DFT results

Formula	Symmetry	Case	Method	Cell volume per atom [Å^3/atom]	measured
bct Sn	I4/mmm	started as I4/mmm	DFT (PBE)	27.9	volume = 29.51 Å³/atom (diffraction)
orthorhombic HfTiN	Cmmm	-	optB88-vdW	13.8	-
B2 ruthenium monoaluminide	Pm-3m	+1% biaxial strain in the (111) plane	DFT-LDA	13.1	unstrained RuAl (Pm-3m): volume = 13.39 Å³/atom (diffraction)
hexagonal Mn3Ge	P63/mmc	+1.2% biaxial strain in the (10-10) plane	PET-OMat-S (machine-learned potential)	11.9	-